Computed values

Within hybrid DFT (HSE06), AlWO₄ [C2/m, monoclinic] (+1.2% biaxial strain in the (001) plane) is found to have a lattice constant a of 9.215 Å, a lattice constant b of 5.783 Å, a lattice constant c of 4.504 Å, a density of 7.612 g/cm³, a mean distance to the nearest neighbour of 1.902 Å and a shortest distance from Al to its first shell of neighbours of 1.889 Å. Measurements on AlWO4 (C2/m) find a = 9.069, b = 5.705, c = 4.541 Å (X-ray diffraction, on the paper's own axes). Measurements on unstrained AlWO4 (C2/m) find a density of 7.69 g/cm³ (single crystal).

Within r2SCAN+rVV10, TaW3Se8 [P-6m2] (-1.6% biaxial strain in the (0001) plane) is found to have a lattice constant a of 3.293 Å, a lattice constant c of 26.36 Å, a density of 9.150 g/cm³, a mean distance to the nearest neighbour of 2.539 Å, a shortest distance from Se to its first shell of neighbours of 2.532 Å and a longest distance from Se to its first shell of neighbours of 2.562 Å.

gallium orthoniobate [P1, triclinic] was studied in DFT (PBEsol), where its lattice constant a equals 6.578 Å, its lattice constant b equals 7.226 Å, its lattice constant c equals 7.811 Å, its density equals 4.973 g/cm³ and its mean distance to the nearest neighbour equals 1.842 Å.

Within DFT (PBEsol), Ni₄Co₅Ir [P3m1, trigonal] (at 7.5 GPa) is found to have a lattice constant a of 2.497 Å, a lattice constant c of 19.73 Å, a density of 11.25 g/cm³, a mean distance to the nearest neighbour of 2.413 Å, a shortest distance from Co to its first shell of neighbours of 2.391 Å and a longest distance from Co to its first shell of neighbours of 2.545 Å.

MnCu₂AgSe₄ [Fmm2, orthorhombic] was studied in DFT (r2SCAN), where its lattice constant a equals 8.009 Å, its lattice constant b equals 8.017 Å, its lattice constant c equals 11.11 Å, its density equals 5.642 g/cm³ and its mean distance to the nearest neighbour equals 2.410 Å.

MoNb₃As₆ [Cm, monoclinic] (at 9 GPa) was studied in DFT (r2SCAN), where its lattice constant a equals 13.28 Å, its lattice constant b equals 3.250 Å, its lattice constant c equals 9.713 Å, its density equals 7.866 g/cm³, its mean distance to the nearest neighbour equals 2.521 Å and its shortest distance from Nb to its first shell of neighbours equals 2.523 Å.

Nb₆HfC₂N₅ [Imm2, orthorhombic] (at 16 GPa) was studied in DFT (r2SCAN), where its lattice constant a equals 3.102 Å, its lattice constant b equals 4.358 Å, its lattice constant c equals 21.83 Å, its density equals 9.338 g/cm³, its mean distance to the nearest neighbour equals 2.168 Å and its shortest distance from C to its first shell of neighbours equals 2.161 Å.

Ga₂Co₂₁B₆ [Fm3̄m, cubic] was studied in DFT (r2SCAN), where its lattice constant a equals 10.39 Å, its density equals 8.526 g/cm³, its mean distance to the nearest neighbour equals 2.104 Å, its shortest distance from B to its first shell of neighbours equals 2.046 Å and its longest distance from B to its first shell of neighbours equals 2.093 Å.

Within r2SCAN+D3(BJ), Nb₂PtS₆ [P1̄, triclinic] (Cm order) is found to have a lattice constant a of 3.437 Å, a lattice constant b of 6.612 Å, a lattice constant c of 8.277 Å, a density of 5.431 g/cm³ and a mean distance to the nearest neighbour of 2.414 Å.

Within r2SCAN+D3(BJ), I₂Br [C2, monoclinic] (-0.5% uniaxial strain along [100]) is found to have a lattice constant a of 6.984 Å, a lattice constant b of 5.560 Å, a lattice constant c of 12.78 Å, a density of 4.574 g/cm³, a mean distance to the nearest neighbour of 2.758 Å and a shortest distance from I to its first shell of neighbours of 2.713 Å.

1T-VTe2 [P-3m1] was studied in rev-vdW-DF2, where its lattice constant a equals 3.617 Å, its lattice constant c equals 6.550 Å, its density equals 6.851 g/cm³, its mean distance to the nearest neighbour equals 2.694 Å, its shortest distance from Te to its first shell of neighbours equals 2.694 Å and its longest distance from Te to its first shell of neighbours equals 2.694 Å. In the lab, it shows a = 3.689, c = 6.405 Å (CdI2 type).

Pb2SnZnTe4 [P4/mmm] (at 8 GPa) was studied in DFT (r2SCAN), where its lattice constant a equals 4.286 Å, its lattice constant c equals 12.07 Å, its density equals 8.306 g/cm³, its mean distance to the nearest neighbour equals 2.940 Å, its shortest distance from Pb to its first shell of neighbours equals 2.968 Å and its longest distance from Pb to its first shell of neighbours equals 3.065 Å.